compound; symmetry; system; theory; remark; result; measured
Ti3Rh2NiGaAl2; Amm2; neutral Ni-on-Ti antisite (site 2 of 2), 27-atom cell, from the pure elements; optB88-vdW; doubtful: it includes the strain energy of another functional's geometry; formation energy 1.37 eV; -
triclinic PdAg2F5; P-1; neutral Ag vacancy, 32-atom host supercell; PBEsol+DMFT; -; "largest lasting moment of a d shell in the paramagnet 1.557 μB; largest instantaneous moment of a d shell 1.691 μB"; -
monoclinic Cr4AgZnTe5Se3; Cm; -; DFT-PBEsol; -; formation energy -0.26 eV/atom; -
orthorhombic Pb7S5SeTe; Imm2; neutral Se self-interstitial, vs. pure elements, 28 atoms/cell; DFT-PBEsol; doubtful: the cell may not be fully relaxed; formation energy 1.29 eV; -
RbMgAgTe2; I-4m2; (100) surface, 6.7 Å film; DFT (LDA); -; electron affinity 3.34 eV; -
orthorhombic copper germanium selenide; Imm2; Co-for-Cu substitution, 25% Co-doped; DFT-r2SCAN; -; "lattice constant a 4.040 Å; lattice constant b 11.75 Å; lattice constant c 5.497 Å; mean distance from the doped site to its 4 nearest neighbours 2.389 Å; change in volume per atom 0.768 %"; -
tetragonal V5MnFe4; P4/mmm; -; DFT-PBEsol; without LO-TO splitting; highest zone-center phonon frequency 321 cm-1; -
orthorhombic Pd5AgAu2; Cmmm; -; rVV10; -; density of states within about 0.4 eV of the Fermi level 1.178 states/eV per atom; -
monoclinic CaH2PbO2Br2; Cm; -; r2SCAN+rVV10; doubtful: it includes the strain energy of another functional's geometry; formation energy -1.77 eV/atom; -
tetragonal Ni3AgAl4; P4/mmm; -; DFT-PBEsol; -; "density of states within about 0.2 eV of the Fermi level 0.328 states/eV per atom; shear modulus (Hill average) 64.79 GPa; Young's modulus (Hill average) 169.9 GPa; elastic constant C11 212.8 GPa; elastic constant C12 125.9 GPa; elastic constant C13 124.4 GPa"; -
Cd2OS; P3m1; -; HISS; -; calculated gap between filled and empty levels 1.047 eV; -
orthorhombic In2Al5Sb7; Imm2; neutral Al vacancy (site 2 of 3), vs. pure elements, 28 atoms/cell; rMS-RPBEl; doubtful: it includes the strain energy of another functional's geometry; formation energy 2.39 eV; -
rhombohedral CuInS2 (copper indium sulfide); R3m; (11-20) face, d_slab = 3.9 Å; r2SCAN+D4; -; surface energy 0.45 J/m2; -
LaRuPdSi2; I-4m2; (100) surface, 12.3 Å film; vdW-DF2; -; work function 3.86 eV; -
triclinic Y3CuO6(110) surface; P-1; d_slab = 5.8 Å; DFT-HSE06; -; electron affinity 4.08 eV; -
orthorhombic Ba3GeO(100) surface; Pnma; d_slab = 11.3 Å; r2SCAN+rVV10; doubtful: the gap is so narrow that the bands may be crossed or inverted; calculated smallest direct gap 0.120 eV; Ba3GeO (Pnma): optical gap 0.58 eV (at an unstated temperature, by diffuse reflectance, on a polycrystal)
Heusler MnNi2Sb; Fm-3m; neutral Ni vacancy, 32-atom host supercell; DFT-PBEsol; -; "density of states within about 0.4 eV of the Fermi level 0.574 states/eV per atom; spin polarisation near the Fermi level -11.76 %; net spin moment of the cell 31.09 μB; largest spin moment on one atom 3.516 μB"; -
rhombohedral MgPb3S3Se; R3m; P-for-Se substitution, 1 in every 4 substituted; DFT-HSE06; -; "calculated widest gap near the Fermi level 0.399 eV; calculated gap between filled and empty levels 0.000 eV"; -
tetragonal LaSc5Rh4(101) surface; P4/mmm; d_slab = 12.6 Å; r2SCAN+SOC; doubtful; density of states within about 0.2 eV of the Fermi level 0.623 states/eV per atom; -
hexagonal Zr2Sn; P63/mmc; Mo-for-Zr substitution (11-fold site), 1 in every 24 substituted; BEEF-vdW; -; density of states within about 0.4 eV of the Fermi level 0.754 states/eV per atom; -
hexagonal Y3PdAl3Si2(10-10) surface; P-62m; d_slab = 17.8 Å; DFT-r2SCAN; -; "mean distance to the nearest neighbour 2.725 Å; distance between the film's outermost nuclei 16.78 Å; shortest distance between two atoms 2.599 Å"; -
rhombohedral MgFe6Ge4; R-3m; -; MACE-MPA-0 (machine-learned potential); -; formation energy -0.11 eV/atom; -
ZrAu2Al2; -; (100)-oriented slab, thickness ≈ 8 Å, In substituted for the outermost Al; DFT-PBEsol; doubtful: the cells may differ in a second way, such as a distortion that only some of them made, so their differences needn't come from the stated change; work function 4.29 eV; -
orthorhombic MgHgZnS3(010) surface; Imm2; d_slab = 8.0 Å; SG4; -; electron affinity 4.06 eV; -
monoclinic ScAgP2O7; C2; Si-for-P substitution, 1 in every 6 substituted; TASK; -; "calculated widest gap near the Fermi level 4.458 eV; calculated gap between filled and empty levels 0.000 eV"; -
ScPd7Ge2; -; (100)-oriented slab, thickness t ≈ 8 Å (ordered-cell indices), Ni substitution at the outermost Pd sites; DFT-r2SCAN; doubtful: the cells may differ in a second way, such as a distortion that only some of them made, so their differences needn't come from the stated change; density of states within about 0.2 eV of the Fermi level 0.492 states/eV per atom; -
orthorhombic MgPb2Sn2Se5; Imm2; -; PET-OMat-S (machine-learned potential); without LO-TO splitting; highest zone-center phonon frequency 201 cm-1; -
rhombohedral Ca3Pt8In; R3m; Cd-for-In substitution, 1 in every 4 substituted; DFT-r2SCAN; -; "lattice constant a 5.387 Å; lattice constant c 26.40 Å; mean distance from the doped site to its 16 nearest neighbours 3.174 Å; change in volume per atom -0.106 %"; -
ZrInTe; I4/mmm; (100) surface, 6.0 Å film; DFT-PBEsol; -; surface energy 1.15 J/m2; -
tetragonal ScHfGa6; P4/mmm; neutral Ga vacancy (next to 8 Ga and 4 Hf), 32-atom host supercell; DFT-r2SCAN; -; "mean outward shift of the defect site's first shell of neighbours -0.055 Å; largest shift of a host atom 0.114 Å"; -
rhombohedral Y2InP(11-20) surface; R-3m; d_slab = 7.7 Å; DFT-r2SCAN; -; "mean distance to the nearest neighbour 2.828 Å; distance between the film's outermost nuclei 6.158 Å; shortest distance between two atoms 2.715 Å"; -
MgZn2S2Te; Imm2; (010) surface, 10.2 Å film; DFT-PBEsol; -; ionization energy 5.02 eV; -